Calculated properties

In the lab, HfB2 (P6/mmm) shows a volume of 9.90 Å³/atom (diffraction). PBE gives AlB2-type HfB2 a mean atomic volume of 9.9 A^3/atom.